formula & symmetry & case & functional & remark & result & experiment \\
\hline
WTi$_{2}$ & I4/mmm & under biaxial strain of -1.5% in the (001) plane & PBEsol & - & lattice constant a 3.143 Å; lattice constant c 9.612 Å; density 9.776 g/cm³; mean distance to the nearest neighbour 2.675 Å; shortest distance from W to its first shell of neighbours 2.675 Å; longest distance from W to its first shell of neighbours 2.675 Å & - \\
TaN & P-62m & - & PBEsol & - & lattice constant a 5.184 Å; lattice constant c 2.898 Å; density 14.40 g/cm³; mean distance to the nearest neighbour 2.078 Å; shortest distance from N to its first shell of neighbours 2.039 Å; longest distance from N to its first shell of neighbours 2.155 Å & a = 5.191, c = 2.906 Å (ε, hexagonal), density 14.1 g/cm³ (hexagonal, directly measured, not X-ray density) \\
Ba2ZrFeO6 & Fm-3m & at 12 GPa & PBE & doubtful & lattice constant a 7.919 Å; density 6.925 g/cm³; mean distance to the nearest neighbour 2.090 Å; change in volume -6.382 % & - \\
Au$_{3}$PdSn$_{4}$ & P2/m & - & PBE & - & lattice constant a 5.699 Å; lattice constant b 4.318 Å; lattice constant c 7.473 Å; density 10.59 g/cm³; mean distance to the nearest neighbour 2.822 Å; β of the conventional cell 90.37 ° & - \\
CuCoPtNi & Pmmm & - & LDA & - & lattice constant a 3.562 Å; lattice constant b 3.592 Å; lattice constant c 3.615 Å; density 13.51 g/cm³; mean distance to the nearest neighbour 2.529 Å; shortest distance from Ni to its first shell of neighbours 2.529 Å & - \\
germanium(IV) sulfide (GeS$_{2}$) & I$\bar{4}$2d & +1% strain applied along the [110] axis & PBE & - & lattice constant a 5.819 Å; lattice constant c 9.044 Å; density 2.966 g/cm³; mean distance to the nearest neighbour 2.250 Å; shortest distance from Ge to its first shell of neighbours 2.250 Å; longest distance from Ge to its first shell of neighbours 2.251 Å & unstrained GeS2 (I-42d): a = 5.48, c = 9.143 Å (diffraction); unstrained GeS2 (phase not stated): density 2.94 g/cm³ (287 K) \\
Pd3Cu3Sn2 & R3m & - & PBE & - & lattice constant a 4.440 Å; lattice constant c 21.95 Å; density 9.937 g/cm³; mean distance to the nearest neighbour 2.640 Å & - \\
ordered Mo$_{0.5}$W$_{0.5}$S$_{2}$ & - & nanosheet & PBEsol & - & lattice constant a 3.144 Å; lattice constant b 5.445 Å; mean distance to the nearest neighbour 2.394 Å; height between the outermost atoms 3.127 Å; shortest distance from S to its first shell of neighbours 2.392 Å; longest distance from S to its first shell of neighbours 2.399 Å & - \\
In$_{2}$Ga$_{2}$SeTe$_{3}$ & Pmm2 & P = 3 GPa & PBEsol & - & lattice constant a 4.078 Å; lattice constant b 5.858 Å; lattice constant c 8.233 Å; density 7.015 g/cm³; mean distance to the nearest neighbour 2.833 Å; shortest distance from Ga to its first shell of neighbours 2.748 Å & - \\
Re3Mn3In2C2 & P4mm & - & PBEsol & not the ground state & lattice constant a 4.036 Å; lattice constant c 7.994 Å; density 12.46 g/cm³; mean distance to the nearest neighbour 2.139 Å; shortest distance from Mn to its first shell of neighbours 1.881 Å; longest distance from Mn to its first shell of neighbours 2.019 Å & - \\
MnCoPt$_{3}$Pd$_{3}$ & P$\bar{4}$m2 & -1.2% strain applied along the [001] axis & PBE & - & lattice constant a 3.915 Å; lattice constant c 7.723 Å; density 14.28 g/cm³; mean distance to the nearest neighbour 2.739 Å; shortest distance from Mn to its first shell of neighbours 2.768 Å; longest distance from Mn to its first shell of neighbours 2.772 Å & - \\
Ti3MoSi3Ge & Pmm2 & +2.4% biaxial strain in the (001) plane & PBEsol & - & lattice constant a 3.583 Å; lattice constant b 4.528 Å; lattice constant c 7.340 Å; density 5.528 g/cm³; mean distance to the nearest neighbour 2.551 Å; shortest distance from Ge to its first shell of neighbours 2.595 Å & - \\
Ti$_{2}$CN & R$\bar{3}$m & - & PBE & - & lattice constant a 3.035 Å; lattice constant c 29.75 Å; density 5.110 g/cm³; mean distance to the nearest neighbour 2.132 Å; shortest distance from N to its first shell of neighbours 2.128 Å; longest distance from N to its first shell of neighbours 2.170 Å & - \\
SnPt$_{3}$SSe$_{7}$ & P3m1 & under biaxial strain of +2.4% in the (0001) plane & PBE+D3(BJ) & - & lattice constant a 3.861 Å; lattice constant c 19.58 Å; density 8.466 g/cm³; mean distance to the nearest neighbour 2.579 Å; shortest distance from Se to its first shell of neighbours 2.544 Å; longest distance from Se to its first shell of neighbours 2.735 Å & - \\
ordered SnS$_{0.5}$Se$_{0.5}$ & Amm2 & under biaxial strain of -0.5% in the (001) plane & rev-vdW-DF2 & - & lattice constant a 4.173 Å; lattice constant b 4.165 Å; lattice constant c 11.63 Å; density 5.723 g/cm³; mean distance to the nearest neighbour 2.675 Å; shortest distance from Se to its first shell of neighbours 2.743 Å & - \\
gold (Au) & - & - & PBE & - & lattice constant a 4.155 Å; density 18.23 g/cm³; mean distance to the nearest neighbour 2.938 Å & a = 4.079 Å (fcc, 298 K, X-ray diffraction), density 19.3 g/cm³ (fc cubic, 293 K) \\
Li2TaNbO6 & R3 & - & PBEsol & - & lattice constant a 5.199 Å; lattice constant c 14.17 Å; density 5.762 g/cm³; mean distance to the nearest neighbour 1.947 Å; shortest distance from Ta to its first shell of neighbours 1.907 Å; longest distance from Ta to its first shell of neighbours 2.092 Å & - \\
CdMnS2 & C2/m & +1% biaxial strain in the (001) plane & PBE & - & lattice constant a 6.591 Å; lattice constant b 3.788 Å; lattice constant c 6.227 Å; density 4.944 g/cm³; mean distance to the nearest neighbour 2.648 Å; shortest distance from Cd to its first shell of neighbours 2.759 Å & - \\
Tl2Pb2CuO6 & I4/mmm & at 7.5 GPa & PBE & - & lattice constant a 3.747 Å; lattice constant c 22.55 Å; density 10.30 g/cm³; mean distance to the nearest neighbour 2.092 Å; shortest distance from O to its first shell of neighbours 1.874 Å; longest distance from O to its first shell of neighbours 2.076 Å & - \\
VTiNbO$_{6}$ & Cm & under biaxial strain of -3% in the (001) plane & PBE & - & lattice constant a 14.09 Å; lattice constant b 2.931 Å; lattice constant c 4.987 Å; density 4.652 g/cm³; mean distance to the nearest neighbour 1.941 Å; shortest distance from O to its first shell of neighbours 1.874 Å & - \\
InCuO & Cmme & P = 15 GPa & PBEsol & - & lattice constant a 5.925 Å; lattice constant b 8.823 Å; lattice constant c 3.042 Å; density 8.116 g/cm³; mean distance to the nearest neighbour 1.977 Å & - \\
PbSnSbBi & R3m & - & PBE & - & lattice constant a 4.911 Å; lattice constant c 19.95 Å; density 7.850 g/cm³; mean distance to the nearest neighbour 3.209 Å; shortest distance from Bi to its first shell of neighbours 3.232 Å; longest distance from Bi to its first shell of neighbours 3.377 Å & - \\
Gd$_{2}$Fe$_{2}$CoSi$_{9}$ & Cmcm & - & PBE+U & - & lattice constant a 12.62 Å; lattice constant b 6.944 Å; lattice constant c 9.288 Å & - \\
W$_{5}$Mo$_{2}$N$_{7}$ & P$\bar{6}$m2 & -1% strain applied along the [0001] axis & r2SCAN & - & lattice constant a 2.870 Å; lattice constant c 20.01 Å; density 14.06 g/cm³; mean distance to the nearest neighbour 2.168 Å; shortest distance from N to its first shell of neighbours 2.142 Å; longest distance from N to its first shell of neighbours 2.236 Å & - \\